Simulation summary

r2SCAN predicts that cubic Cd [Fm-3m, cubic] has a ρ_calc of 8.599 g/cm³, an average nearest-neighbour interatomic distance of 3.131 angstrom, a lattice parameter a of 4.428 angstrom and a minimum pair distance r_min around Cd sites of 3.131 angstrom. In experiments on Cd (hexagonal, P63/mmc), the density is 8.65 g/cm³ (298 K).

r2SCAN predicts that wurtzite AlSb has a ρ_calc of 4.178 g/cm³, an average nearest-neighbour interatomic distance of 2.675 angstrom, a lattice parameter a of 4.359 angstrom, a c-axis length of 7.186 angstrom and an average Sb-site bond length (4 nearest neighbors) of 2.678 angstrom. Measurements on AlSb (F-43m) find a density of 4.2176 g/cm³ (289 K, specific gravity 16/4 C).

LDA predicts that tetragonal Ba2LaTaO6 [P4/mmm, tetragonal] has a ρ_calc of 7.163 g/cm³, an average nearest-neighbour interatomic distance of 2.254 angstrom, a lattice parameter a of 4.296 angstrom, a c-axis length of 8.674 angstrom and an average La-site bond length (6 nearest neighbors) of 2.243 angstrom.

PBEsol gives orthorhombic MnHg2Ga2 [Fmmm, orthorhombic] (remark: not the ground state) a ρ_calc of 9.999 g/cm³, an average nearest-neighbour interatomic distance of 2.504 angstrom, a lattice parameter a of 5.903 angstrom, a lattice parameter b of 7.554 angstrom, a c-axis length of 8.872 angstrom and an average Ga-site bond length (2 nearest neighbors) of 2.397 angstrom.

PBE predicts that N-phase NaNbO3 has a ρ_calc of 4.413 g/cm³, an average nearest-neighbour interatomic distance of 2.003 angstrom, a lattice parameter a of 5.544 angstrom, a c-axis length of 13.90 angstrom and an average Na-site bond length (6 nearest neighbors) of 2.499 angstrom. Measurements on it find a = 5.481, c = 13.685 Å (12 K, neutron powder diffraction). Measurements on NaNbO3 (orthorhombic, Pbcm) find a density of 4.55 g/cm³.

PBE predicts that cubic ordered Si0.125Ge0.875 [P-43m, cubic] has a ρ_calc of 4.750 g/cm³, an average nearest-neighbour interatomic distance of 2.463 angstrom, a lattice parameter a of 5.724 angstrom and an average Ge-site bond length (4 nearest neighbors) of 2.483 angstrom.

PBE gives hexagonal LiBaP [P-6m2, hexagonal] a ρ_calc of 3.821 g/cm³, an average nearest-neighbour interatomic distance of 2.835 angstrom, a lattice parameter a of 4.417 angstrom, a c-axis length of 4.508 angstrom and an average P-site bond length (3 nearest neighbors) of 2.550 angstrom.

PBE gives orthorhombic Al3TaO7 [Cmmm, orthorhombic] a ρ_calc of 5.265 g/cm³, an average nearest-neighbour interatomic distance of 1.894 angstrom, a lattice parameter a of 6.319 angstrom, a lattice parameter b of 9.813 angstrom, a c-axis length of 3.804 angstrom and an average distance from the Al site to its first coordination shell of 2.167 angstrom.

PBE predicts that SrHfSb2S2 [P4mm] has a ρ_calc of 6.436 g/cm³, an average nearest-neighbour interatomic distance of 2.759 angstrom, a lattice parameter a of 4.085 angstrom, a c-axis length of 8.872 angstrom and an average distance from the S site to its first coordination shell of 3.262 angstrom.

LDA gives NaTiSSe [Pmm2] a ρ_calc of 3.061 g/cm³, an average nearest-neighbour interatomic distance of 2.425 angstrom, a lattice parameter a of 3.876 angstrom, a lattice parameter b of 3.920 angstrom, a c-axis length of 6.494 angstrom and an average Na-site bond length (4 nearest neighbors) of 2.734 angstrom.

PBE+D3(BJ) predicts that trigonal SnMoSe4 [P-3m1, trigonal] has a ρ_calc of 6.658 g/cm³, an average nearest-neighbour interatomic distance of 2.645 angstrom, a lattice parameter a of 3.510 angstrom, a c-axis length of 24.80 angstrom and an average Sn-site bond length (6 nearest neighbors) of 2.713 angstrom.

PBEsol gives tetragonal AuTa [P4/mmm, tetragonal] a ρ_calc of 18.48 g/cm³, an average nearest-neighbour interatomic distance of 2.880 angstrom, a lattice parameter a of 2.880 angstrom, a c-axis length of 4.094 angstrom and an average Ta-site bond length (12 nearest neighbors) of 2.885 angstrom.

PBEsol gives zinc-blende GaN [F-43m] (+2.4% biaxial strain in the (110) plane) a ρ_calc of 5.905 g/cm³, an average nearest-neighbour interatomic distance of 1.960 angstrom, a minimum distance from Ga to its nearest neighbors of 1.960 angstrom, a maximum distance from Ga to its first-shell neighbors of 1.982 angstrom and an ε⊥ (normal to the (110) plane) of -1.202 %. In the lab, unstrained GaN (zincblende, F-43m) shows a density of 6.08 g/cm³.

PBEsol gives hexagonal WC [P-6m2] a ρ_calc of 15.81 g/cm³, an average nearest-neighbour interatomic distance of 2.191 angstrom, a lattice parameter a of 2.898 angstrom, a c-axis length of 2.828 angstrom and an average W-site bond length (6 nearest neighbors) of 2.191 angstrom. Measurements on it find a density of 15.7 g/cm³ (α, hexagonal, 293 K) and a = 2.91 Å (hP2).

PBEsol gives orthorhombic GeBi2SeTe3 [Imm2, orthorhombic] a ρ_calc of 7.150 g/cm³, an average nearest-neighbour interatomic distance of 2.833 angstrom, a lattice parameter a of 5.995 angstrom, a lattice parameter b of 6.081 angstrom, a c-axis length of 12.13 angstrom and an average Bi-site bond length (6 nearest neighbors) of 3.055 angstrom.

PBEsol gives SrFeO2 [P4/mmm] a ρ_calc of 5.654 g/cm³, an average nearest-neighbour interatomic distance of 2.092 angstrom, a lattice parameter a of 3.849 angstrom, a c-axis length of 3.479 angstrom and an average Sr-site bond length (8 nearest neighbors) of 2.594 angstrom. In experiments on it, a = 3.991, c = 3.475 Å (diffraction).

PBE gives cubic TaPd5 [F-43m, cubic] a ρ_calc of 12.32 g/cm³, an average nearest-neighbour interatomic distance of 2.718 angstrom, a lattice parameter a of 7.271 angstrom and an average Ta-site bond length (16 nearest neighbors) of 3.048 angstrom.

rev-vdW-DF2 gives 3R-WS2 [R3m] a ρ_calc of 7.643 g/cm³, an average nearest-neighbour interatomic distance of 2.416 angstrom, a lattice parameter a of 3.172 angstrom, a c-axis length of 18.54 angstrom and a minimum pair distance r_min around W sites of 2.416 angstrom. Measurements on it find a density of 7.73 g/cm³ (3R) and a = 3.158, c = 18.49 Å (diffraction).

r2SCAN gives In2Ga3Al3N8 [Pm] (Pm order with 53% unlike pairs) a ρ_calc of 5.452 g/cm³, an average nearest-neighbour interatomic distance of 1.930 angstrom, a lattice parameter a of 5.607 angstrom, a lattice parameter b of 3.237 angstrom, a c-axis length of 10.60 angstrom and an angle β between the conventional lattice vectors a and c of 90.04 °.

PBE predicts that Sn [Pm-3m] has a ρ_calc of 6.697 g/cm³, an average nearest-neighbour interatomic distance of 3.088 angstrom, a lattice parameter a of 3.088 angstrom and an average Sn-site bond length (6 nearest neighbors) of 3.088 angstrom. In the lab, Sn (white tin, I41/amd) shows a density of 7.3 g/cm³ (293 K).

PBEsol predicts that monoclinic Y2InN3 [C2/m, monoclinic] has a ρ_calc of 6.743 g/cm³, an average nearest-neighbour interatomic distance of 2.386 angstrom, a lattice parameter a of 5.896 angstrom, a lattice parameter b of 10.20 angstrom, a c-axis length of 5.829 angstrom and an angle β between the conventional lattice vectors a and c of 109.9 °.

PBE gives cubic LaAs [F-43m, cubic] a ρ_calc of 4.496 g/cm³, an average nearest-neighbour interatomic distance of 2.949 angstrom, a lattice parameter a of 6.811 angstrom and a minimum pair distance r_min around La sites of 2.949 angstrom.

PBEsol gives cubic Cs2PdI6 [Fm-3m, cubic] (+2% [110] uniaxial strain) a ρ_calc of 5.364 g/cm³, an average nearest-neighbour interatomic distance of 2.966 angstrom, a minimum distance from Pd to its nearest neighbors of 2.686 angstrom, a maximum distance from Pd to its first-shell neighbors of 2.689 angstrom and a mean strain normal to the load axis of -0.641 %.

PBE predicts that orthorhombic P2TeO8 [Pnnm, orthorhombic] has a ρ_calc of 3.711 g/cm³, an average nearest-neighbour interatomic distance of 1.585 angstrom, a lattice parameter a of 7.036 angstrom, a lattice parameter b of 7.756 angstrom, a c-axis length of 5.208 angstrom and an average Te-site bond length (6 nearest neighbors) of 1.959 angstrom.